Cd4SSe3 (Pm), +1.6% biaxial strain in the (001) plane
functional: GGA-PBEsol
calculated minimum vertical band gap: 0.510 eV

SrGaAlSe₄ (strontium gallium aluminum selenide) (P4/nbm)
functional: HSE06
calculated minimum vertical band gap: 3.053 eV
harmonic average of the effective mass of holes over crystal directions: 0.696 m₀
GH: 19.44 GPa
Young's modulus E in the Hill approximation: 48.30 GPa
c11: 47.86 GPa
c12: 19.86 GPa

ordered Sc₀.₂₅In₀.₅Al₀.₂₅N (C2/m)
functional: DD-r2SCANH
calculated minimum vertical band gap: 3.192 eV

Ba₂CaWO₆ (barium calcium tungsten oxide) (Fm3̄m)
functional: GW (G0W0 from PBEsol)
calculated minimum vertical band gap: 4.483 eV
experiment: Ba2CaWO6 (I4/m): band gap 3.6 eV (powder, diffuse reflectance)

HfTiN₂O (I4mm)
functional: HSE06
calculated minimum vertical band gap: 2.535 eV

B3As2Sb (P3m1), -0.75% biaxial strain in the (10-10) plane
functional: B3PW91
calculated minimum vertical band gap: 2.707 eV

Ba2SrIn2O6 (C2/m)
functional: AM05
calculated minimum vertical band gap: 1.678 eV

orthorhombic MgSiN₂ (Pna2₁), +2.4% uniaxial strain along [100]
functional: GGA-PBEsol
calculated minimum vertical band gap: 4.340 eV
experiment: MgSiN2 (Pna21): smallest direct gap 6.35 eV (film, optical transmittance)

SrCaSc4O8 (F-43m)
functional: r2SCAN0
calculated minimum vertical band gap: 6.900 eV

cinnabar (HgS) (P3₂21), +1.5% uniaxial strain along [0001], other dimensions held
functional: PBEsol+D3(BJ)
calculated minimum vertical band gap: 1.420 eV
experiment: unstrained HgS (P3121): band gap 2.0 eV (red form)

Sb₃O₄I (P4/mmm)
functional: HSE06
calculated minimum vertical band gap: 2.138 eV
harmonic average of the effective mass of holes over crystal directions: 0.573 m₀

LiZn2AlO4 (I-42m)
functional: r²SCAN
calculated minimum vertical band gap: 3.085 eV

Bi2O2Se (I4/mmm)
functional: HSE06
calculated minimum vertical band gap: 2.206 eV

ordered CaCu₂Te₁.₅Se₀.₅ (Cm)
functional: HSE06
calculated minimum vertical band gap: 1.609 eV

Li2HOCl (P4mm)
functional: evGW0@r2SCAN
calculated minimum vertical band gap: 9.188 eV

ZrSn₃S₈ (zirconium tin sulfide) (R3̄m), on the lattice of ZrSn3Se8
functional: rVV10
remark: doubtful: the gap is so narrow that the bands may be crossed or inverted
calculated minimum vertical band gap: 0.072 eV

ZnO (zinc oxide) (R3m), +4.5% uniaxial strain along [0001]
functional: LAK
calculated minimum vertical band gap: 1.317 eV
experiment: unstrained ZnO (P63mc): band gap 3.4 eV (0 K)

HfSn₂GeO₈ (Cmm2)
functional: evGW0@r2SCAN
calculated minimum vertical band gap: 4.108 eV

PbCd₂ZnSe₄ (lead cadmium zinc selenide) (Pm), -2.4% biaxial strain in the (001) plane
functional: DD-RSH-CAM
calculated minimum vertical band gap: 2.250 eV

HfPtSi (hafnium platinum silicide) (F4̄3m), at 2.5 GPa
functional: AM05
calculated minimum vertical band gap: 2.165 eV

CsZnSb (cesium zinc antimonide) (P6₃/mmc)
functional: mBJ
calculated minimum vertical band gap: 1.357 eV

ZnGa2SiAs4 (I-42m), -1% biaxial strain in the (100) plane
functional: HSE06
calculated minimum vertical band gap: 1.671 eV
strain energy Es: 1.785 meV atom⁻¹
mean in-plane normal stress in the tension-positive convention: -1.299 GPa

SeO₂ (Aea2)
functional: r2SCAN+D3(BJ)
calculated minimum vertical band gap: 2.382 eV

Pb₄SnS₄Se (R3̄m)
functional: r²SCAN
calculated minimum vertical band gap: 0.418 eV